Simulation summary

Compound; Symmetry; Case; Method; Remark; Result; experiment
ordered Sr0.75Ca0.25Al2; Cm; neutral Al vacancy defect (site 1 of 4), 36 atoms per supercell, pure elements as reference; DFT-HSE06; doubtful: it includes the strain energy of another functional's geometry; defect formation energy 1.33 eV; -
Ba2O5W; Pnma; substitutional Mn impurity at the W site, sublattice concentration 1/4; DFT-r2SCAN; -; "calculated widest gap near the Fermi level 0.603 eV; calculated gap between filled and empty levels 0.150 eV"; undoped Ba2O5W (Pnma): band gap 3.9 eV (powder, UV-vis diffuse reflectance)
Ca2Pb2S3Te; I4/mmm; -; DFT-PBEsol; -; mean electron mass 0.15 m_e; -
fluorite-type PtSn2; -; substitutional Ti impurity at the Sn site, sublattice concentration 1/16; DFT-r2SCAN; -; density of states within about 0.4 eV of the Fermi level 0.348 states/eV per atom; -
SeSi2; Cmcm; nanosheet, 3L; DFT-HSE06; -; calculated smallest direct gap 0.601 eV; -
Cd5SeTe4; I-4m2; -; DFT-PBEsol; -; "elastic constant C13 37.06 GPa; elastic constant C33 53.41 GPa; elastic constant C44 20.04 GPa; Poisson's ratio (Hill average) 0.350; longitudinal speed of sound in a polycrystal 3.275 km/s; transverse speed of sound in a polycrystal 1.573 km/s"; -
CaO6PbSn2; Amm2; -; DFT (LDA); doubtful: it includes the strain energy of another functional's geometry; energy of formation -1.95 eV/atom; -
Ba2SnZn; Fm-3m; substitutional Ca impurity at the Ba site, sublattice concentration 1/16; DFT-r2SCAN; -; substitution energy 0.13 eV; -